First-principles data

r²SCAN predicts that ZrCuSiP (P4/nmm, No. 129) has an e-ph resistivity at 300 K (I ∥ ab) of 12.25 micro-ohm cm, a c-axis electron-phonon resistivity at 300 K of 34.27 micro-ohm cm, an electron-phonon coupling parameter of 0.160 and an electronic mean free path at T = 300 K of 21.29 nm.
r²SCAN predicts that Y3Pd2Ga (P4/mmm, No. 123) has an e-ph resistivity at 300 K (I ∥ ab) of 20.20 micro-ohm cm, an electron-phonon coupling parameter of 0.412 and an electronic mean free path at T = 300 K of 6.123 nm.
r²SCAN predicts that Hf2InC (R-3m, No. 166) has an e-ph resistivity at 300 K (I ∥ ab) of 9.174 micro-ohm cm, a c-axis electron-phonon resistivity at 300 K of 44.14 micro-ohm cm, an electron-phonon coupling parameter of 0.193 and an electronic mean free path at T = 300 K of 16.38 nm. Experiment gives Hf2InC (P63/mmc) a resistivity of 19 μΩ cm (300 K) and a resistivity of 20 μΩ cm (polycrystal, 295 K).
GGA-PBEsol gives TiN (P63/mmc) (started as NiAs type) an e-ph resistivity at 300 K (I ∥ ab) of 25.63 micro-ohm cm, a c-axis electron-phonon resistivity at 300 K of 11.83 micro-ohm cm, an electron-phonon coupling parameter of 0.369 and an electronic mean free path at T = 300 K of 6.061 nm. Measurements on TiN (NaCl type, Fm-3m) find a resistivity of 22 μΩ cm. Measurements on TiN (fcc, Fm-3m) find a resistivity of 21.7 μΩ cm (293 K).
r²SCAN gives Ta2Pd (P4/nmm, No. 129) an e-ph resistivity at 300 K (I ∥ ab) of 19.03 micro-ohm cm, a c-axis electron-phonon resistivity at 300 K of 36.24 micro-ohm cm, an electron-phonon coupling parameter of 0.605 and an electronic mean free path at T = 300 K of 4.900 nm.
r²SCAN predicts that Y2Rh3Cu (R-3m, No. 166) has an e-ph resistivity at 300 K (I ∥ ab) of 29.73 micro-ohm cm, a c-axis electron-phonon resistivity at 300 K of 28.05 micro-ohm cm, an electron-phonon coupling parameter of 0.396 and an electronic mean free path at T = 300 K of 4.436 nm.
r²SCAN gives YTaGe (P4/nmm) an e-ph resistivity at 300 K (I ∥ ab) of 57.38 micro-ohm cm, a c-axis electron-phonon resistivity at 300 K of 112.9 micro-ohm cm, an electron-phonon coupling parameter of 0.570 and an electronic mean free path at T = 300 K of 3.069 nm.
r²SCAN predicts that ordered Sr1.5Ca0.5Cu (P4/mmm, No. 123) has an e-ph resistivity at 300 K (I ∥ ab) of 28.47 micro-ohm cm, a c-axis electron-phonon resistivity at 300 K of 24.39 micro-ohm cm, an electron-phonon coupling parameter of 0.337 and an electronic mean free path at T = 300 K of 7.191 nm.
r²SCAN predicts that Cu5InTe (P4/mmm, No. 123) (using the Ni5InTe cell parameters) has an e-ph resistivity at 300 K (I ∥ ab) of 10.11 micro-ohm cm, a c-axis electron-phonon resistivity at 300 K of 13.64 micro-ohm cm, an electron-phonon coupling parameter of 0.237 and an electronic mean free path at T = 300 K of 14.56 nm.
r²SCAN gives Y2SiSe (I4_1/amd, No. 141) (remark: doubtful) an e-ph resistivity at 300 K (I ∥ ab) of 38.34 micro-ohm cm, a c-axis electron-phonon resistivity at 300 K of 34.79 micro-ohm cm, an electron-phonon coupling parameter of 0.109 and an electronic mean free path at T = 300 K of 20.97 nm.
r²SCAN gives Y2Ni3P4 (P-4m2, No. 115) an e-ph resistivity at 300 K (I ∥ ab) of 28.05 micro-ohm cm, a c-axis electron-phonon resistivity at 300 K of 44.60 micro-ohm cm, an electron-phonon coupling parameter of 0.322 and an electronic mean free path at T = 300 K of 7.039 nm.
GGA-PBEsol predicts that WV4C5 (P-6m2, No. 187) (remark: doubtful) has an e-ph resistivity at 300 K (I ∥ ab) of 62.59 micro-ohm cm, a c-axis electron-phonon resistivity at 300 K of 257.0 micro-ohm cm, an electron-phonon coupling parameter of 1.345 and an electronic mean free path at T = 300 K of 1.172 nm.